{"compound": "monoclinic Y₂GeSiO₇", "space_group": "Cm", "method": "MACE-MPA-0 (machine-learned potential)", "volume [Å³ per atom]": 14.0}
{"compound": "monoclinic Li₂Mn₃NbO₈", "space_group": "Cc", "method": "PBE+U", "volume [Å³ per atom]": 10.9}
{"compound": "trigonal Hg₃S₂Se", "space_group": "P-3m1", "method": "DFT (PBEsol)", "formation energy [eV per atom]": -0.09}
{"compound": "tetragonal GaSb (gallium antimonide)", "space_group": "P4/mmm", "system": "3 GPa", "method": "DFT (PBEsol)", "volumetric change [%]": -4.762}
{"compound": "rhombohedral In₄Se₃S", "space_group": "R3m", "system": "biaxially strained by -2.4% in the (0001) plane", "method": "PBE+D3(BJ)", "length of lattice vector a [Å]": 3.927, "c [Å]": 49.87, "crystallographic density D_x [g/cm^3]": 5.449, "mean nearest-neighbor separation [Å]": 2.613, "minimum distance from S to its nearest neighbors [Å]": 2.546, "distance from sulfur to the furthest atom in its first coordination sphere [Å]": 2.546}
{"compound": "tetragonal Ti₂Pt₂SiGe", "space_group": "P-4m2", "system": "-1.2% uniaxial strain parallel to [100]", "method": "DFT (r2SCAN)", "volume [Å³ per atom]": 17.1}
{"compound": "cubic lanthanum aluminate", "system": "-0.8% uniaxial strain parallel to [111]", "method": "PW91", "ΔE vs. the undeformed cell [meV per atom]": 0.782, "σ (uniaxial, tension positive) [GPa]": -2.934}
{"compound": "monoclinic GaAlO₃", "space_group": "Cm", "system": "+3% strain along [001], no Poisson relaxation", "method": "rev-vdW-DF2", "electron effective mass [m_e]": 0.31}
{"compound": "rhombohedral Ti₃V₂CN₄", "space_group": "R3m", "system": "3 GPa", "method": "GFN1-xTB (tight binding)", "volume [Å³ per atom]": 8.5}
{"compound": "pyrite-type platinum diantimonide", "system": "biaxially strained by +1% in the (001) plane", "method": "PET-OMat-S (machine-learned potential)", "volume [Å³ per atom]": 23.7, "experimental value": "unstrained PtSb2 (Pa-3): volume 22.28 Å³/atom (diffraction)"}
{"compound": "M'-type yttrium tantalate", "method": "DFT (PBEsol)", "volume [Å³ per atom]": 12.1, "experimental value": "volume 12.21 Å³/atom (diffraction)"}
{"compound": "monoclinic Pd₂GeSi", "space_group": "P2₁", "system": "biaxially strained by -0.8% in the (001) plane", "method": "DFT (PBEsol)", "distance from germanium to the furthest atom in its first coordination sphere [Å]": 3.363, "strain perpendicular to the (001) plane [%]": 1.702}
{"compound": "trigonal PbAl₂CGe", "space_group": "P3m1", "method": "DFT (PBE)", "computed electronic band gap [eV]": 0.00}
{"compound": "orthorhombic Sc₃CoC₄", "space_group": "Immm", "method": "DFT (PBEsol)", "crystallographic density D_x [g/cm^3]": 4.649, "mean nearest-neighbor separation [Å]": 1.860, "length of lattice vector a [Å]": 3.400, "lattice parameter b [Å]": 4.293, "c [Å]": 11.84, "average distance from the Co site to its 4 nearest neighbors [Å]": 2.033, "experimental value": "a = 3.395, b = 4.373, c = 11.993 Å (orthorhombic high-temperature phase, powder X-ray diffraction, on the paper's own axes)"}
{"compound": "rutile vanadium dioxide", "space_group": "P4₂/mnm", "system": "+2.25% [001]/[110] shear strain", "method": "DFT (PBE)", "magnetization M [Bohr magnetons per atom]": 0.33}
{"compound": "monoclinic SnMoO₅", "space_group": "P2₁/m", "method": "DFT (LDA)", "remark": "doubtful: it includes the strain energy of another functional's geometry", "formation energy [eV per atom]": -1.87}
{"compound": "orthorhombic HfTa₂TiSi₄", "space_group": "Pmm2", "method": "DFT (PBEsol)", "computed electronic band gap [eV]": 0.00}
{"compound": "rhombohedral AgCuTa₂O₆", "space_group": "R32", "method": "DFT (PBE)", "electron effective mass [m_e]": 0.64}
{"compound": "monoclinic InGaAl₂Sb₄", "space_group": "Cm", "system": "-0.5% uniaxial strain parallel to [001]", "method": "PET-OMat-S (machine-learned potential)", "volume [Å³ per atom]": 31.6}
{"compound": "monoclinic Si₄GeC₃", "space_group": "Cm", "system": "-1.5% uniaxial strain parallel to [010]", "method": "DFT (PBE)", "length of lattice vector a [Å]": 12.42, "lattice parameter b [Å]": 3.170, "c [Å]": 5.822, "crystallographic density D_x [g/cm^3]": 3.612, "mean nearest-neighbor separation [Å]": 1.960, "minimum distance from Si to its nearest neighbors [Å]": 1.901}
{"compound": "hexagonal HfSiC₂", "space_group": "P6₃mc", "method": "HSE06@PBE", "computed electronic band gap [eV]": 1.90}
{"compound": "monoclinic CaGa₄O₇", "space_group": "C2/c", "system": "biaxially strained by -1% in the (001) plane", "method": "GFN1-xTB (tight binding)", "ΔE vs. the undeformed cell [meV per atom]": 1.252, "average in-plane normal stress (+ tensile, − compressive) [GPa]": -1.536}
{"compound": "MoTe₂ (molybdenum ditelluride)", "system": "2D sheet", "method": "AM05", "lowest zone-center optical phonon frequency (negative if imaginary) [cm-1]": 118.1}
{"compound": "WMoN2", "space_group": "P63/mmc", "system": "+1.5% biaxial strain in the (0001) plane", "method": "PET-OMat-S (machine-learned potential)", "remark": "without LO-TO splitting", "highest phonon wavenumber at q = 0 (without LO–TO splitting) [cm-1]": 571}